Calculated properties

With DFT (PBEsol), we obtain for Fe$_{3}$Pd [Fm$\bar{3}$m, no. 225] an elastic constant C12 of 177.3 GPa and an elastic constant C44 of 101.3 GPa.

With PBE+D3(BJ), we obtain for GeSSe [P3m1, no. 156] an elastic constant C12 of 44.56 GPa, an elastic constant C33 of 32.82 GPa and an elastic constant C44 of 10.79 GPa.

With r2SCAN meta-GGA, we obtain for fcc Co an elastic constant C12 of 175.9 GPa, an elastic constant C44 of 161.5 GPa, a largest spin moment on one atom of 1.963 μB, a Poisson's ratio (Hill average) of 0.289, a longitudinal speed of sound in a polycrystal of 6.241 km/s and a transverse speed of sound in a polycrystal of 3.397 km/s. In the lab, it shows a C12 of 160 GPa (298 K), a C44 of 92 GPa (298 K) and a Poisson's ratio of 0.337 (β (fcc), 298 K). In the lab, Co (P63/mmc) shows a longitudinal speed of sound of 5.73 km/s (polycrystal) and a transverse speed of sound of 3.049 km/s (298 K). In the lab, Co (cubic close-packed (fcc), nanocrystalline, Fm-3m) shows an ordered moment of 1.8 μB (film, 21.6 nm, for Co, 300 K, SQUID magnetometry).

With DFT (PBEsol), we obtain for CuAgCo$_{2}$ [P$\bar{6}$m2, no. 187] an elastic constant C12 of 160.1 GPa, an elastic constant C13 of 94.74 GPa, an elastic constant C33 of 271.6 GPa, an elastic constant C44 of 51.35 GPa, a largest spin moment on one atom of 1.646 μB and a Drude plasma energy (mean over directions) of 6.341 eV.

With DFT (PBE), we obtain for NaCl-type PrP an elastic constant C12 of 13.03 GPa, an elastic constant C44 of 31.21 GPa and a largest spin moment on one atom of 1.855 μB.

Calculations on Zn$_{3}$Mn [Pm$\bar{3}$m, no. 221] with DFT (PBEsol) (remark: not the ground state) yield an elastic constant C12 of 77.53 GPa, an elastic constant C44 of 80.81 GPa, a largest spin moment on one atom of 2.630 μB, a Poisson's ratio (Hill average) of 0.257, a longitudinal speed of sound in a polycrystal of 4.782 km/s and a transverse speed of sound in a polycrystal of 2.736 km/s. Experiment gives Zn3Mn (α) an ordered moment of 2.5 μB (for Mn, neutron diffraction).

With DFT (PBEsol), we obtain for SnCr$_{2}$V [Fm$\bar{3}$m, no. 225] (remark: doubtful) an elastic constant C12 of 121.6 GPa, an elastic constant C44 of 89.78 GPa, a largest spin moment on one atom of 1.916 μB, a Poisson's ratio (Hill average) of 0.292, a longitudinal speed of sound in a polycrystal of 5.875 km/s and a transverse speed of sound in a polycrystal of 3.185 km/s.

With DFT (PBEsol), we obtain for FeCo$_{3}$ [Pm$\bar{3}$m, no. 221] an elastic constant C12 of 192.8 GPa, an elastic constant C44 of 148.6 GPa, a largest spin moment on one atom of 2.519 μB, a Poisson's ratio (Hill average) of 0.312, a longitudinal speed of sound in a polycrystal of 6.260 km/s and a transverse speed of sound in a polycrystal of 3.269 km/s.

Calculations on ZrCrN$_{2}$ [P4/mmm, no. 123] with DFT (PBE) yield an elastic constant C12 of 132.9 GPa, an elastic constant C13 of 100.3 GPa, an elastic constant C33 of 498.2 GPa, an elastic constant C44 of 116.5 GPa, a largest spin moment on one atom of 2.775 μB and a Poisson's ratio (Hill average) of 0.233.

Calculations on CrTaC2 [P4/mmm] with r2SCAN meta-GGA yield an elastic constant C12 of 171.2 GPa, an elastic constant C13 of 107.9 GPa, an elastic constant C33 of 676.8 GPa, an elastic constant C44 of 161.1 GPa and a largest spin moment on one atom of 2.286 μB.

Calculations on Heusler SnFeRu$_{2}$ with AM05 yield an elastic constant C12 of 176.9 GPa, an elastic constant C44 of 117.5 GPa, a largest spin moment on one atom of 3.054 μB, a Poisson's ratio (Hill average) of 0.311, a longitudinal speed of sound in a polycrystal of 5.746 km/s and a transverse speed of sound in a polycrystal of 3.010 km/s. When it is measured, the ordered moment is 3.16 μB (for Fe, at 15 K, by neutron diffraction, on a powder).

With DFT (PBEsol), we obtain for Ni$_{3}$Nb [Pm$\bar{3}$m, no. 221] (pressure: 7.5 GPa) an elastic constant C12 of 226.4 GPa, an elastic constant C44 of 25.65 GPa, a largest spin moment on one atom of 0.097 μB, a Poisson's ratio (Hill average) of 0.437, a longitudinal speed of sound in a polycrystal of 5.661 km/s and a transverse speed of sound in a polycrystal of 1.895 km/s.

Calculations on CoSnPF [P4/mmm, no. 123] with DFT (PBEsol) yield an elastic constant C12 of 64.47 GPa, an elastic constant C13 of 39.36 GPa, an elastic constant C33 of 324.4 GPa, an elastic constant C44 of 10.20 GPa, a largest spin moment on one atom of 1.955 μB and a Poisson's ratio (Hill average) of 0.344.

Calculations on Ru [Fm-3m] with DFT (PBEsol) (remark: doubtful) yield an elastic constant C12 of 253.4 GPa.

With DFT (PBEsol), we obtain for PtVSi [F$\bar{4}$3m, no. 216] an elastic constant C12 of 168.2 GPa, an elastic constant C44 of 73.24 GPa, a largest spin moment on one atom of 1.005 μB, a Poisson's ratio (Hill average) of 0.375, a longitudinal speed of sound in a polycrystal of 5.189 km/s and a transverse speed of sound in a polycrystal of 2.320 km/s.

Calculations on CrHfC$_{2}$ [P4/mmm, no. 123] with DFT (PBEsol) (remark: not the ground state) yield an elastic constant C12 of 167.9 GPa, an elastic constant C13 of 105.8 GPa, an elastic constant C33 of 512.7 GPa, an elastic constant C44 of 154.0 GPa, a largest spin moment on one atom of 1.647 μB and a Poisson's ratio (Hill average) of 0.225.